{"compound": "delafossite PdCoO2", "system": "-0.75% uniaxial deformation along [1-100]", "method": "DFT-HSE06", "remark": "without LO-TO splitting", "highest zone-center phonon [cm-1]": 755, "lab value": "unstrained PdCoO2 (delafossite, R-3m): highest zone-centre phonon = 730 cm⁻¹ (single crystal)"}
{"compound": "FeB", "space_group": "Cmcm", "system": "-1.2% biaxial strain in the (001) plane", "method": "DFT-r2SCAN", "remark": "without LO-TO splitting", "highest zone-center phonon [cm-1]": 812}
{"compound": "Au2ZnGeTe4", "space_group": "I-4", "system": "in the Ag2ZnGeTe4 lattice", "method": "DFT-r2SCAN", "remark": "without LO-TO splitting", "highest zone-center phonon [cm-1]": 200}
{"compound": "InGaAs2", "space_group": "Cm", "system": "+0.75% biaxial strain in the (001) plane", "method": "MACE-MPA-0 (machine-learned potential)", "remark": "without LO-TO splitting", "highest zone-center phonon [cm-1]": 233}
{"compound": "MgGa2Se3Te", "space_group": "P1", "method": "DFT-PBEsol", "remark": "without LO-TO splitting", "highest zone-center phonon [cm-1]": 277}
{"compound": "sodium ozonide (NaO3)", "space_group": "P21", "system": "under 5 GPa pressure", "method": "DFT-HSE06", "remark": "without LO-TO splitting", "highest zone-center phonon [cm-1]": 1154}
{"compound": "Al2Se5", "space_group": "C2/m", "system": "-3% uniaxial deformation along [010]", "method": "rVV10", "remark": "without LO-TO splitting", "highest zone-center phonon [cm-1]": 432}
{"compound": "NaTlCdTe2", "space_group": "C2/m", "method": "DFT-r2SCAN", "remark": "without LO-TO splitting", "highest zone-center phonon [cm-1]": 174}